With HSE, we obtain for Lu4Al2O9 (space group No. 14) a calculated min. direct gap of 5.79 eV and a calculated E_g (with SOC) of 5.76 eV. Calculations on CdAl4Sb4S (space group No. 160) with r²SCAN yield a largest principal value of the r2SCAN BTE lattice thermal conductivity tensor at 300 K of 14.77 W m⁻¹ K⁻¹. With r²SCAN+rVV10, we obtain for Y3CuGeSe7 (space group P63) a net spin moment of 0.00 Bohr magnetons per atom. Calculations on defect chalcopyrite ZnAl2Te4 (bands: r2scan, direction: fastest, kelvin: 300, field: 100, length: 50) with Monte Carlo on r²SCAN's valleys yield a peak electron drift velocity of 0.68 10⁷ cm/s, an applied field needed to bring electrons to 90% of their highest drift velocity of 68 kV/cm, an electron drift velocity reduction from E_peak to 2E_peak of 12 %, a v_drift (electrons, F = 100 kV/cm) of 0.68 10⁷ cm/s, an average electron energy at 100 kV/cm of 0.174 eV and an electron ⟨v⟩ over the first 50 nm travelled at F = 100 kV/cm of 0.72 10⁷ cm/s. With r²SCAN, we obtain for the (111) surface of Hf3Al2 (space group P42/mnm) a surface energy per unit area of 2.05 J m⁻². Calculations on MgB2O4 (space group No. 60) with r²SCAN yield a r2SCAN-calculated ε_inf of 2.66. Calculations on X2-Y2SiO5 (space group No. 15) with HSE yield a lattice thermal conductivity (LTC) along the highest-LTC direction, HSE06-BTE, 300 K of 3.97 W m⁻¹ K⁻¹. Calculations on SrAl(BO3)F2 (space group No. 190) with Boltzmann equation in r²SCAN yield an off-diagonal share of κ_lat at 300 K with the r2SCAN meta-GGA of 18.6 %, a ratio of largest to smallest principal lattice thermal conductivity at 300 K from the phonon Boltzmann equation at the r²SCAN level of 1.15, a lowest directional κ_L at 300 K (r2SCAN, phonon BTE) of 1.70 W m⁻¹ K⁻¹, a mean relative phonon linewidth at 300 K (r2SCAN) of 4.7 % and a direction-averaged lattice contribution to the thermal conductivity at 300 K from Boltzmann transport theory at the r2SCAN level of 1.87 W m⁻¹ K⁻¹. With r²SCAN, we obtain for SrMg2Ag4 (space group No. 139) a ΔE_f of -0.23 eV/atom. With r²SCAN+U, we obtain for Na3Cu2FeO6 (space group C2/m) a volumetric mass density of 4.57 g/cm^3 and a ΔE vs. competing phases of 58 meV atom⁻¹. Calculations on KCaF3 (space group No. 62) with r²SCAN yield a volumetric mass density of 2.74 g/cm^3, a ΔE vs. competing phases of 0 meV atom⁻¹ and a cohesive energy of 4.82 eV/atom. Measurements on KCaF3 (Pnma) find a density of 2.67 g/cm³ (single crystal, laser host, lightly Yb-doped). Calculations on Nb5W3 (space group No. 229) with r²SCAN yield a ΔE_f of -0.02 eV/atom. Calculations on Sc2CoIn8 (space group No. 123) with r²SCAN yield an rms Fermi velocity of 6.24 10⁵ m/s, a Drude plasma frequency for E ∥ a of 4.73 eV, a b-axis plasma frequency of 4.73 eV and a plasma frequency along the c axis of 3.03 eV. Calculations on the (123) surface plane of Mg5Rh6Ge (space group No. 71) with r²SCAN yield a workfunction of 4.34 eV. Calculations on CaPtGa (space group No. 62) with r²SCAN yield a cell volume per atom of 19.8 Å³/atom. Experimentally, CaPtGa (Pnma) has a volume of 20.14 Å³/atom (diffraction). Calculations on the (20-21) surface plane of Sr(SH)I (space group No. 186) with r²SCAN+rVV10 yield a surface energy per unit area of 0.37 J m⁻².